DFT results

Compound, Space group, Case, measured, Theory, Remark, Maximum zone-center phonon frequency (no LO-TO splitting) [cm^-1]
Zn2ScPd2, C2/m, -, -, DFT (PBEsol), without LO-TO splitting, 233
SrZnO2, Cmcm, -, -, SevenNet-l3i5+D3(BJ) (machine-learned potential), without LO-TO splitting, 627
Ca4PdZn, P4/mmm, -, -, PET-OMat-S (machine-learned potential), without LO-TO splitting, 190
ordered Sr0.25Ca0.75S, P4/mmm, -, -, PET-OMat-S (machine-learned potential), without LO-TO splitting, 279
rubidium zinc chloride (Rb2ZnCl4), I4/mmm, -, -, DFT (PBEsol), without LO-TO splitting, 219
ordered BeZn0.5Cd0.5S2, Pm, -, -, optPBE-vdW, without LO-TO splitting, 554
In2Ga2N3Sb, R3m, -, -, DFT (PBEsol), without LO-TO splitting, 603
α-elemental boron, -, at 2.5 GPa, -, r2SCAN meta-GGA, without LO-TO splitting, 1208
Y3PdGa2, P4/mmm, -, -, PET-OMat-S (machine-learned potential), without LO-TO splitting, 165
wurtzite GaN, P63mc, +4.5% shear strain between [0001] and [1-100], "unstrained GaN (P63mc): highest zone-centre phonon = 692 cm⁻¹ (300 K, inelastic x-ray scattering)", r2SCAN meta-GGA, without LO-TO splitting, 696
cadmium diarsenide (CdAs2), I4122, -1% biaxial strain in the (001) plane, -, DFT (PBEsol), without LO-TO splitting, 254
PtS, P42/mmc, -1.5% uniaxial strain along [100], -, HSE06 hybrid DFT, without LO-TO splitting, 482
ZrTaMo2, Fm-3m, -, -, r2SCAN meta-GGA, without LO-TO splitting, 225
ordered GaAs0.5P0.25Sb0.25, I-4, -, -, HSE06 hybrid DFT, without LO-TO splitting, 341
MgCd2HgS4, I-42m, -0.5% biaxial strain in the (001) plane, -, r2SCAN meta-GGA, without LO-TO splitting, 348
Cu8SF6, R-3, -, -, DFT (PBEsol), without LO-TO splitting, 430